* potassium molybdenum arsenide K2Mo3As3 [No. 187]: r2SCAN meta-GGA lattice parameter a 10.17 Å, c-axis length 4.434 Å
* Ba2OTe [No. 129], Te-site Sb, 12.5% Sb: HSE06 hybrid DFT calculated largest E_g near the Fermi energy 1.068 eV, calculated electronic gap between occupied and empty levels 0.907 eV, total magnetic moment per cell 1 μ_B, largest local spin magnetic moment μ_spin 0.439 μ_B; vs expt.: Ba2OTe (P4/nmm): optical gap = 2.93 eV (for light polarised perpendicular to c, at an unstated temperature, by optical absorption, on a thin flake of a single crystal)
* Mg4La4N4SO3 [Cm]: vdW-DF2 (remark: doubtful) hole conductivity effective mass (directional harmonic mean) 1.824 m_0
* cesium cadmium thallium chloride CsCdTlCl6 [No. 149], (11-20) face, 6.8 Å film: HSE06 hybrid DFT ionisation energy 8.31 eV
* NiAgAl2 intermetallic [No. 123], neutral Ni antisite on the Ag site, 32-atom cell, from the pure elements: r2SCAN meta-GGA (remark: doubtful) defect formation enthalpy ΔH_f -0.60 eV
* TiRuRhIn intermetallic [No. 216], neutral Ti antisite on the In site, 32-atom cell, from the pure elements: SevenNet-l3i5 (machine-learned potential) defect formation enthalpy ΔH_f -1.39 eV
* V4Mo5 [C2/m]: MACE-MPA-0 (machine-learned potential) enthalpy of formation -0.13 eV/atom
* SrPd12 intermetallic [No. 71], Pd-site Ag (site 2 of 3), 1 in 24: DFT (PBEsol) (remark: doubtful: it relaxed to a cell whose proportions differ from the given one's by over 8%) substitution energy E_sub -0.25 eV
* calcium aluminum selenide Ca2Al2Se5 [No. 164], Se-site P (6-fold site), 1 in 20: HSE06+D3(BJ) calculated electronic gap between occupied and empty levels 0.000 eV
* Ti3Ni intermetallic [No. 223], Ti-site Mo, 1 in 24: HSE06 hybrid DFT density of states within about 0.4 eV of the Fermi energy 0.800 states/eV per atom
* yttrium germanide Y3Ge2 [No. 127], (101) face, 5.5 Å film: r2SCAN+SOC (remark: doubtful: it includes the strain energy of another functional's geometry) surface energy γ 1.44 J/m2
* Sc3S2 [R-3c], (0001) surface, 11.7 Å film: HSE06 hybrid DFT (remark: doubtful: it includes the strain energy of another functional's geometry) surface energy γ 1.23 J/m2
* titanium ruthenium antimonide Ti2Ru3Sb2 [No. 160]: HSEsol calculated energy band gap 1.08 eV
* Cd2Zn3Se2Te3 [No. 8]: PET-OMat-S (machine-learned potential) isotropic shear modulus μ (Hill approximation) 19.37 GPa, polycrystalline Young's modulus (Hill) 50.49 GPa, isotropic Poisson ratio (VRH) 0.303, v_L (polycrystal) 3.567 km/s, polycrystalline shear wave velocity 1.895 km/s, Debye temperature from elastic wave velocities 203.8 K
* TiAgAl2 intermetallic [No. 119]: HSE06 hybrid DFT calculated energy band gap 0.00 eV
* In7Sn5 intermetallic [No. 25], Sn-site Cd (next to 6 In and 6 Sn), 1 in 15: r2SCAN meta-GGA density of states within about 0.4 eV of the Fermi energy 0.442 states/eV per atom